DFT results

monoclinic ZnGeN2 (zinc germanium dinitride) [P2_1/c] by PBE -> computed Eg 1.72 eV [experiment: ZnGeN2 (beta-NaFeO2-type orthorhombic, Pna21): band gap = 3.4 eV (powder, UV-vis diffuse reflectance)]
orthorhombic K6NaCrAs4 [Pmn2_1] by PBE -> max. atomic spin moment ms 1.470 μB
rhombohedral GaBP2 [R3m], ε_biax = +2% in the (0001) plane by PET-OMAD-S (machine-learned potential) (remark: without LO-TO splitting) -> top zone-centre optical mode 710 cm^-1
orthorhombic ordered SnS0.5Se0.5 [Pmn2_1] by rVV10 -> a-axis lattice constant 4.156 Å, cell length b 11.70 Å, c lattice constant 4.520 Å, theoretical density 5.267 g/cm³, average distance from each atom to its closest neighbor 2.747 Å, minimum first-shell distance around Se 2.825 Å
rhombohedral AgCuCl2 [R3m], external pressure of 6 GPa by revPBE -> computed lowest direct band-gap energy E_dir 0.587 eV
WMoS4 [R3m] by PBE+D3(BJ) -> volume 17.3 Å³/atom
rhombohedral lanthanum aluminium oxide, ε_biax = +1.6% in the (0001) plane by optB88-vdW -> electron effective mass 1.09 m_0
orthorhombic ordered Sc0.6Al0.2Ga0.2N [Imm2], ε_biax = +1.5% in the (010) plane by PBE (remark: without LO-TO splitting) -> top zone-centre optical mode 634 cm^-1